{"compound": "Ba₂BC₃N₃", "space_group": "R3m", "method": "r2SCAN", "calculated E_gap [eV]": 1.75}
{"compound": "Ta3VCoOs3", "space_group": "R-3m", "method": "r2SCAN", "volume per atom [Å^3/atom]": 15.2}
{"compound": "Ag₃O", "space_group": "P3̄1m", "measured": "volume 15.16 Å³/atom (diffraction)", "method": "optB86b-vdW", "volume per atom [Å^3/atom]": 15.2}
{"compound": "SnY₂Se₅", "space_group": "I4/mmm", "method": "r2SCAN+rVV10", "heat of formation [eV per atom]": -1.41}
{"compound": "Li₂CsCl₃", "space_group": "I4/mmm", "method": "PBE", "heat of formation [eV per atom]": -1.90}
{"compound": "MnNiCuO₄", "space_group": "Imma", "method": "r2SCAN", "heat of formation [eV per atom]": -1.43}
{"compound": "nickel metavanadate (NiV₂O₆)", "space_group": "P2₁/c", "method": "r2SCAN", "heat of formation [eV per atom]": -2.21}
{"compound": "ordered CsCd₀.₅Zn₀.₅As", "space_group": "P6̄m2", "method": "HSEsol", "volume per atom [Å^3/atom]": 32.0}
{"compound": "Y2B7C", "space_group": "Pmc21", "method": "r2SCAN", "heat of formation [eV per atom]": -0.57}
{"compound": "orthorhombic rhodium silicide", "measured": "RhSi (P213): formation enthalpy -122.17 kJ/mol", "method": "r2SCAN", "heat of formation [eV per atom]": -0.85}
{"compound": "MgCsSb", "space_group": "P4/nmm", "method": "PBE", "heat of formation [eV per atom]": -0.59}
{"compound": "PdMnCl₆", "space_group": "P3̄1c", "method": "r2SCAN+U+rVV10", "volume per atom [Å^3/atom]": 23.4}
{"compound": "PdNa₂Br₅", "space_group": "P1̄", "method": "r2SCAN+rVV10", "magnetization M [μB per atom]": 0.00}
{"compound": "ordered W₀.₅Mo₀.₅", "space_group": "Fd3̄m", "method": "r2SCAN", "volume per atom [Å^3/atom]": 15.8}
{"compound": "GaMnY", "space_group": "P6̄2m", "method": "PBE", "heat of formation [eV per atom]": -0.31}
{"compound": "LiCuFe2S4", "space_group": "Fmm2", "method": "r2SCAN", "maximum on-site magnetic moment [μB]": 3.38, "magnetization [T]": 0.00, "FM stabilisation energy against the most favourable competing order [meV per magnetic atom]": -431}